DFT results

With r2SCAN, we obtain for La4GeAsSe2 [Imma, orthorhombic] (Imma order with 46% unlike pairs) a volume per atom of 29.6 Å^3/atom.
Calculations on Ba6Re2N6O [R-3, rhombohedral] with PET-OMat-S (machine-learned potential) yield a volume per atom of 23.0 Å^3/atom.
With r2SCAN, we obtain for Co4FePtNi12 [P-1] (+2% uniaxial strain along [100]) a volume per atom of 11.1 Å^3/atom.
With PET-OMat-S (machine-learned potential), we obtain for RhAl5 [P-3m1] a volume per atom of 15.8 Å^3/atom.
Calculations on Al2SnTe [I-42d, tetragonal] with SevenNet-0 (machine-learned potential) yield a volume per atom of 31.2 Å^3/atom.
Experimentally, HgSe (F-43m) at ambient pressure has a volume of 27.98 Å³/atom (diffraction). With mBEEF, we obtain for rock-salt HgSe (at 3 GPa) a volume per atom of 22.6 Å^3/atom.
Calculations on In2BiS [P4/mmm, tetragonal] with optB86b-vdW yield a volume per atom of 26.9 Å^3/atom.
Calculations on Nb2V3Mo2 [R-3m, rhombohedral] with HSE12s (remark: doubtful: this method may have relaxed the cell to another structure than the given one) yield a volume per atom of 15.0 Å^3/atom.
With GFN1-xTB (tight binding), we obtain for RhPt8 [I4/mmm, tetragonal] (+0.75% uniaxial strain along [001]) a volume per atom of 17.1 Å^3/atom.
With PBEsol, we obtain for HfZrO4 [I4_1/a, tetragonal] (-1% biaxial strain in the (001) plane) a volume per atom of 10.8 Å^3/atom.
With r2SCAN, we obtain for SrLaZn2Si2 [Pmma, orthorhombic] a volume per atom of 23.1 Å^3/atom.
With N12-SX, we obtain for TaP [P-6m2, hexagonal] a volume per atom of 15.7 Å^3/atom.
With LDA, we obtain for Sn4TeS7 [P3m1, trigonal] (-1.5% biaxial strain in the (0001) plane) a volume per atom of 22.6 Å^3/atom.
In experiments on unstrained SrZnO2 (Pnma), the volume is 13.90 Å³/atom (diffraction). Calculations on SrZnO2 [R-3m, rhombohedral] (-1% biaxial strain in the (10-10) plane) with HSE06 yield a volume per atom of 18.8 Å^3/atom.
Calculations on Cr6Al2GaB6 [C2/m] with SevenNet-0 (machine-learned potential) yield a volume per atom of 9.6 Å^3/atom.
With r2SCAN, we obtain for Nb4PbGaC2 [P-6m2, hexagonal] a volume per atom of 15.5 Å^3/atom.